Calculated properties

An isolated sheet of Pb3GeSe4 was studied in LAK (remark: doubtful: it includes the strain energy of another functional's geometry), where its formation energy per atom equals -0.25 eV/atom. NbMoS4 (Pm, No. 6) was studied in PBE+D3(BJ), where its D_calc equals 4.984 g cm⁻³, its avg. NN distance rNN equals 2.416 angstrom, its lattice parameter a equals 5.608 angstrom, its unit cell dimension b equals 3.232 angstrom, its c-axis length equals 6.123 angstrom and its conventional unit cell angle β equals 107.9 degrees. CsRbScTlCl6 (F-43m, No. 216) was studied in GGA-PBEsol, where its lattice parameter a equals 10.89 angstrom, its D_calc equals 3.499 g cm⁻³ and its avg. NN distance rNN equals 2.795 angstrom. NiAl (R-3m, No. 166) ((0001)-plane biaxial strain: +1.6%) was studied in r²SCAN, where its average DOS within approximately ±0.2 eV of the Fermi level equals 0.371 states/eV per atom, its mean Fermi speed equals 6.764 10⁵ m/s, its energy relative to the unstrained structure equals 5.842 meV per atom and its ⟨σ∥⟩ (tension positive) equals 4.669 GPa. Within GGA-PBEsol, Lu2GaAlO6 (R3) is found to have an atomic volume of 11.2 Å³/atom. Within GGA-PBEsol, TiNbSi2 (Pmm2, No. 25) is found to have an average DOS within approximately ±0.2 eV of the Fermi level of 0.584 states/eV per atom. Within GGA-PBE, a sheet of NbS2 (+3% biaxial strain in its plane) is found to have a frequency of the lowest Γ-point optical mode (negative values denote imaginary frequencies) of 184.2 cm^-1. In experiments on P2O3 (P21/m), the volume is 16.60 Å³/atom (diffraction). Within r2SCAN+D4, P2O3 (Fd-3m, No. 227) is found to have an atomic volume of 16.6 Å³/atom. BaSrNiSbO6 (F-43m, No. 216) was studied in GGA-PBE (remark: doubtful), where its average DOS within approximately ±0.2 eV of the Fermi level equals 0.157 states/eV per atom. Within r²SCAN, CaCu5-type ThNi5 is found to have an average DOS within approximately ±0.2 eV of the Fermi level of 0.774 states/eV per atom, a spin polarisation near the Fermi level of -51.39 % and a maximum site-projected spin moment of 0.404 μ_B. Experiment gives Si0.5Ge0.5 (alloy, amorphous) an optical gap of 1.45 eV (film, hydrogenated a-Si,Ge:H, about 50 at.% Ge, glow discharge, Tauc plot). wurtzite Si0.5Ge0.5 was studied in r²SCAN, where its computed band-gap energy equals 0.67 eV. ordered Hf2Al0.5Ga0.5 (I422, No. 97) was studied in GGA-PBEsol, where its atomic volume equals 19.4 Å³/atom.